[r2SCAN] FeMnY2Si2 (P-4m2, #115): volume = 18.7 A^3/atom
[r2SCAN] La2AcPuO8 (P2/m): volume = 15.2 A^3/atom
[r2SCAN+rVV10] C7H6Cl4N2O2 (Cc, #9): volume = 12.8 A^3/atom [expt.: volume = 13.28 Å³/atom (295 K, diffraction)]
[r2SCAN+rVV10] PdF2 (P21/c, #14): volume = 13.4 A^3/atom [expt.: PdF2 (P42/mnm): volume = 13.87 Å³/atom (diffraction)]
[r2SCAN] Gd4Si2O7Se3 (I41/amd): volume = 15.7 A^3/atom
[r2SCAN+rVV10] Rb2CeU2S6 (C2/m): volume = 31.1 A^3/atom
[r2SCAN] PtPd2 (I4/mmm, #139): volume = 15.1 A^3/atom
[r2SCAN] Al2Cu9Zr3 (Immm, #71): volume = 14.5 A^3/atom
[r2SCAN] ZrPuCe2N4 (P2/m, #10): volume = 14.8 A^3/atom
[r2SCAN] TaB (Cmcm): volume = 11.2 A^3/atom [expt.: volume = 11.21 Å³/atom (diffraction)]
[r2SCAN] ZrTi6Sb6 (P6/mmm): volume = 20.0 A^3/atom
[r2SCAN] LaSb5O12 (R-3m, #166): volume = 14.2 A^3/atom [expt.: volume = 13.96 Å³/atom (293 K, diffraction)]
[r2SCAN] Pd8InSi2 (C2/m): volume = 15.4 A^3/atom
[r2SCAN] CoMgSc2C (P4/mmm, #123): volume = 15.9 A^3/atom
[r2SCAN] IrNa3H6 (Pnma, #62): volume = 11.5 A^3/atom
[r2SCAN+U] W2NiLa2Ra2O12 (R-3m, #166): volume = 13.8 A^3/atom
[r2SCAN+rVV10] Tl3Rb3GeI8 (R-3m, #166): volume = 46.9 A^3/atom
[r2SCAN] Ti3RhPdIn3 (P-6): volume = 17.9 A^3/atom
[r2SCAN] Ag3CuPd12 (P4/mmm, #123): volume = 15.1 A^3/atom
[r2SCAN] Fe2Sc2GeSiB (Cm, #8): volume = 14.5 A^3/atom
[r2SCAN] SnZr2La (Cmcm, #63): volume = 28.0 A^3/atom
[r2SCAN+rVV10] CsBS2 (R-3c): volume = 29.8 A^3/atom
[r2SCAN+rVV10] YNa2RbI6 (C2, #5): volume = 40.8 A^3/atom
[r2SCAN] In5Bi3S12 (C2/m, #12): volume = 23.5 A^3/atom